crystal & space group & case & expt. & theory & result \\
\hline
AgRbC₂ & P4/mmm, no. 123 & - & - & DFT (PBEsol) & lowest zone-center optical phonon frequency (negative if imaginary) 41.70 cm-1; average high-frequency dielectric constant 3.390; direction-averaged n(0) 1.841; extraordinary minus ordinary refractive index 0.509 \\
VTe2 & R3m & - & - & HSE06+D3(BJ) & lowest zone-center optical phonon frequency (negative if imaginary) 38.93 cm-1 \\
CdSiCl₆ & R-3, no. 148 & - & - & SG4 & lowest zone-center optical phonon frequency (negative if imaginary) 65.94 cm-1; average high-frequency dielectric constant 4.027; direction-averaged n(0) 2.007; extraordinary minus ordinary refractive index 0.064 \\
SnGe₅N₈ & F-43m, no. 216 & +0.8% biaxial strain in the (001) plane & - & DFT (PBEsol) & lowest zone-center optical phonon frequency (negative if imaginary) 142.7 cm-1; mean κ_lat (T = 300 K) 28.83 W m⁻¹ K⁻¹; κ_lat ⊥ c at room temperature 27.82 W m⁻¹ K⁻¹; average κ_L at room temperature (isotopically pure) 30.21 W m⁻¹ K⁻¹ \\
CdSrBaB₂O₆ & Cm, no. 8 & - & - & MACE-MPA-0 (machine-learned potential) & lowest zone-center optical phonon frequency (negative if imaginary) 78.13 cm-1 \\
SnCd₄S₅ & I4/mmm, no. 139 & - & - & PET-OMat-S (machine-learned potential) & lowest zone-center optical phonon frequency (negative if imaginary) 38.68 cm-1 \\
SnGe₄Si & P3m1, no. 156 & - & - & r2SCAN meta-GGA & lowest zone-center optical phonon frequency (negative if imaginary) 50.53 cm-1; mean κ_lat (T = 300 K) 28.80 W m⁻¹ K⁻¹; κ_lat ⊥ c at room temperature 31.96 W m⁻¹ K⁻¹; c-axis component of the lattice thermal conductivity tensor at room temperature 22.50 W m⁻¹ K⁻¹; average κ_L at room temperature (isotopically pure) 32.64 W m⁻¹ K⁻¹ \\
GaLi₃ & Fm-3m, no. 225 & -3.6% biaxial strain in the (110) plane, other dimensions held & - & PET-OMat-S (machine-learned potential) & lowest zone-center optical phonon frequency (negative if imaginary) 213.5 cm-1 \\
barium tetrafluorostannate (BaSnF₄) & Amm2, no. 38 & - & - & SG4 & lowest zone-center optical phonon frequency (negative if imaginary) 91.73 cm-1; average high-frequency dielectric constant 2.811; direction-averaged n(0) 1.677 \\
NiPtFe & I4mm, no. 107 & +1.6% biaxial strain in the (110) plane & - & PET-OMat-S (machine-learned potential) & lowest zone-center optical phonon frequency (negative if imaginary) 112.1 cm-1 \\
kesterite CZTS & - & +2.4% biaxial strain in the (001) plane & unstrained Cu2ZnSnS4 (I-4): thermal conductivity = 4.72 W/(m K) (300 K), thermal conductivity = 5.1 W/(m K) (single crystal, 295 K, 3-omega method) & DFT (PBEsol) & lowest zone-center optical phonon frequency (negative if imaginary) 75.69 cm-1; mean κ_lat (T = 300 K) 10.20 W m⁻¹ K⁻¹; κ_lat ⊥ c at room temperature 10.44 W m⁻¹ K⁻¹; c-axis component of the lattice thermal conductivity tensor at room temperature 9.711 W m⁻¹ K⁻¹; average κ_L at room temperature (isotopically pure) 10.34 W m⁻¹ K⁻¹ \\
Pb₂Cd₂SSe₃ & P3m1, no. 156 & - & - & SevenNet-0 (machine-learned potential) & lowest zone-center optical phonon frequency (negative if imaginary) 11.15 cm-1 \\
AlReB₄ & P6/mmm, no. 191 & - & - & DFT (PBEsol) & lowest zone-center optical phonon frequency (negative if imaginary) -37.09 cm-1 \\
NbHfC & Fmmm, no. 69 & - & - & PET-OMat-S (machine-learned potential) & lowest zone-center optical phonon frequency (negative if imaginary) 75.46 cm-1 \\
YCd2SbO6 & R3 & - & - & DFT (PBEsol) & lowest zone-center optical phonon frequency (negative if imaginary) 86.56 cm-1; average high-frequency dielectric constant 4.667; direction-averaged n(0) 2.160 \\
orthorhombic CuSrO₂ & - & +2.4% shear strain between [010] and [001] & - & r2SCAN meta-GGA & lowest zone-center optical phonon frequency (negative if imaginary) 83.66 cm-1 \\
Cu₄Hg & I4/m, no. 87 & +2% uniaxial strain along [110], other dimensions held & - & DFT (PBEsol) & lowest zone-center optical phonon frequency (negative if imaginary) 101.6 cm-1 \\
Bi₂ZnMgLi₂ & P-4m2, no. 115 & on the lattice of Li2MgZnSb2 & - & BLYP & lowest zone-center optical phonon frequency (negative if imaginary) 33.11 cm-1 \\
LiAgNaSb & P6₃mc, no. 186 & +1% biaxial strain in the (0001) plane & - & PET-OMat-S (machine-learned potential) & lowest zone-center optical phonon frequency (negative if imaginary) 23.61 cm-1 \\
ZnMoNbTi & P4mm, no. 99 & - & - & r2SCAN meta-GGA & lowest zone-center optical phonon frequency (negative if imaginary) 136.3 cm-1 \\
Al₅P₄Sb & R3m, no. 160 & - & - & DFT (PBEsol) & lowest zone-center optical phonon frequency (negative if imaginary) 47.17 cm-1; mean κ_lat (T = 300 K) 24.37 W m⁻¹ K⁻¹; κ_lat ⊥ c at room temperature 32.40 W m⁻¹ K⁻¹; average κ_L at room temperature (isotopically pure) 24.50 W m⁻¹ K⁻¹ \\
CuGeBi & F-43m & - & - & r2SCAN meta-GGA & lowest zone-center optical phonon frequency (negative if imaginary) 49.28 cm-1 \\
B₂AsSb & R3m, no. 160 & +1.5% uniaxial strain along [1-100] & - & r2SCAN meta-GGA & lowest zone-center optical phonon frequency (negative if imaginary) 115.9 cm-1; mean κ_lat (T = 300 K) 270.8 W m⁻¹ K⁻¹; κ_lat ⊥ c at room temperature 312.2 W m⁻¹ K⁻¹; c-axis component of the lattice thermal conductivity tensor at room temperature 187.8 W m⁻¹ K⁻¹; average κ_L at room temperature (isotopically pure) 350.5 W m⁻¹ K⁻¹ \\
LiAuRb₂Se₂ & C2/m, no. 12 & - & - & r2SCAN meta-GGA & lowest zone-center optical phonon frequency (negative if imaginary) 25.59 cm-1; average high-frequency dielectric constant 3.544; direction-averaged n(0) 1.883 \\